Formula; Space group; System; Theory; Remark; top zone-centre optical mode [1/cm]; measured
gold indium antimonide AuInSb2; P4/mmm; -; PET-OMat-S (machine-learned potential); without LO-TO splitting; 111; -
Mg-Nb-Rh compound MgNb2Rh3; P4/mmm; -; PBEsol; without LO-TO splitting; 297; -
potassium silver titanium selenide K2Ag2TiSe4; C222; -; MACE-MPA-0 (machine-learned potential); without LO-TO splitting; 286; -
BaSr3Hf4O12; P4/mmm; on the lattice of BaSr3Ti4O12; r2SCAN; without LO-TO splitting; 1014; -
Nb4TaCN4; P-6m2; -; PBEsol; without LO-TO splitting; 687; -
ordered In0.6Al0.4P0.4As0.6; R3m; constrained to the In3Ga2P2As3 lattice; r2SCAN; without LO-TO splitting; 433; -
H; Pa-3; at 3 GPa; PET-OMAD-S+D3(BJ) (machine-learned potential); without LO-TO splitting; 4097; H2 (P63/mmc) at ambient pressure: highest zone-centre phonon 4150 cm⁻¹ (coherent Raman spectroscopy of the Q1(0) vibron)
WP2; C2/m; +3% biaxial strain in the (100) plane; PBEsol; without LO-TO splitting; 481; unstrained WP2 (C2/m): highest zone-centre phonon 508 cm⁻¹ (single crystal, Raman scattering)
AuB; I4/mmm; on the lattice of PtB; r2SCAN; without LO-TO splitting; 1007; -
In5NP4; I-4; -; PET-OMAD-S (machine-learned potential); without LO-TO splitting; 477; -
Ta-Ru compound Ta2Ru; I4/mmm; -; PBEsol; without LO-TO splitting; 204; -
BaAu2Zn2; I4/mmm; -; SOGGA; without LO-TO splitting; 159; -
ordered Cd0.8Hg0.2Te; R3m; sheared by +3% between the [11-20] and [0001] axes; r2SCAN; without LO-TO splitting; 157; -
SrAlF6; Fm-3m; +3.6% biaxial strain in the (001) plane, other dimensions held; PBEsol; without LO-TO splitting; 574; -
ordered Cd0.125Hg0.125Zn0.75Se; P3m1; -; PBEsol; without LO-TO splitting; 240; -
bismuth oxide Bi4O7; P-1; -; PBEsol; without LO-TO splitting; 621; -